Simulation summary

trigonal CaSb2O6 (P-31m, No. 162), fixed PbSb2O6 cell
functional: DFT-PBE
calculated smallest direct gap: 2.724 eV

tausonite (SrTiO3), (111) plane strained biaxially by -3%
functional: DFT-r2SCAN
calculated smallest direct gap: 2.642 eV
observed: unstrained SrTiO3 (cubic perovskite, Pm-3m): smallest direct gap = 3.77 eV (single crystal, 300 K, spectroscopic ellipsometry)

trigonal In3GaSe4 (P3m1, No. 156)
functional: PBEsol+D3(BJ)
calculated smallest direct gap: 0.245 eV

tetragonal MgZnO2 (P-4m2, No. 115), (110) plane strained biaxially by -2.4%
functional: HSE06@PBE
calculated smallest direct gap: 3.587 eV
observed: MgZnO2 (alloy, P63mc): band gap = 4.5 eV (film)

tetragonal GaBSb2 (P-4m2, No. 115)
functional: r²SCAN0
calculated smallest direct gap: 1.175 eV

cubic AlP, (001) plane strained biaxially by -1%
functional: DFT-PBE
calculated smallest direct gap: 3.306 eV
observed: unstrained AlP (F-43m): smallest direct gap = 3.62 eV

layered LiCoO2
functional: DFT-r2SCAN
calculated smallest direct gap: 1.956 eV

monoclinic CaGa2As2 (P21/c, No. 14)
functional: PBE0@PBE
calculated smallest direct gap: 2.402 eV

monoclinic Ga3AlO6 (Cm, No. 8), (001) plane strained biaxially by -3%
functional: mBJ
calculated smallest direct gap: 5.087 eV
observed: Al0.5Ga1.5O3 (alloy, monoclinic beta, C2/m): band gap = 5.15 eV (film, XPS energy loss onset)

cubic perovskite CsHgF3, (001) plane strained biaxially by +2.4%
functional: DFT-PBE
calculated smallest direct gap: 2.524 eV

LuYAl2O6 (P4/mmm), at 6 GPa
functional: DFT-PBE
calculated smallest direct gap: 3.673 eV

monoclinic Ge3Si3N8 (Pm, No. 6), ε = -3% along [001], all other strain components zero
functional: DFT-PBEsol
calculated smallest direct gap: 3.607 eV

rhombohedral YSc4N5 (R-3m, No. 166)
functional: DFT-r2SCAN
calculated smallest direct gap: 1.166 eV

tetragonal KLaSn2O6 (P4/mmm, No. 123), (001) plane strained biaxially by +0.8%
functional: DFT-HSE06
calculated smallest direct gap: 3.611 eV

rhombohedral Cs2TiCl3Br3 (R3m, No. 160), pressure: 3 GPa
functional: DFT-HSE06
calculated smallest direct gap: 2.706 eV

trigonal ZrSiC2 (P3m1, No. 156), +2% biaxial strain in (0001), no Poisson relaxation
functional: DFT-HSE06
calculated smallest direct gap: 1.497 eV